mBJ gives anti-CdCl2-type Cs2O in R-3m (at 3 GPa) an average electron effective mass of 0.57 m_e.
rigid-ion Morse (force field) gives rutile tin(IV) oxide in No. 136 (biaxially strained by -3% in the (001) plane) a lowest Γ-point phonon frequency excluding acoustic modes (imaginary reported as negative) of 134.8 cm^-1.
PET-OMAD-S (machine-learned potential) predicts that ε-titanium(II) hydride (at 6 GPa) has an average volume per atom of 6.7 Å³/atom. In experiments on TiH2 (I4/mmm) at ambient pressure, the volume is 7.25 Å³/atom (diffraction).
DFT (PBEsol) gives scheelite-type calcium molybdenum oxide an average volume per atom of 12.8 Å³/atom. When it is measured, the volume is 12.98 Å³/atom (diffraction).
DFT (LDA) gives Br2ClCs3 in No. 164 an average volume per atom of 34.0 Å³/atom.
DFT (PBEsol) predicts that antifluorite dilithium selenide has a maximum zone-centre vibrational frequency of the computational cell of 351.8 cm^-1.
DFT (PBEsol) predicts that rock-salt calcium monoselenide in No. 225 (+0.75% axial strain in the [001] direction) (remark: doubtful) has an average electron effective mass of 0.37 m_e.
PBE+D3(BJ) predicts that ZnGeN2 in R-3m has an average volume per atom of 9.7 Å³/atom. Experiment gives ZnGeN2 (Pna21) a volume of 11.40 Å³/atom (diffraction).
AM05 gives lead metaantimonate (PbSb2O6) in No. 162 an average electron effective mass of 0.41 m_e.
SevenNet-l3i5 (machine-learned potential) gives CHfNTi in No. 156 an average volume per atom of 11.2 Å³/atom.
WC predicts that niobium hemicarbide (Nb2C) in No. 164 has a density of states N(E) averaged over approximately EF ± 0.2 eV of 0.474 states/eV per atom and a mean Fermi speed of 3.051 10⁵ m/s.
DFT (PBEsol) gives elpasolite dicesium sodium yttrium hexachloride an average volume per atom of 30.2 Å³/atom. Experimentally, it has a volume of 30.97 Å³/atom (diffraction).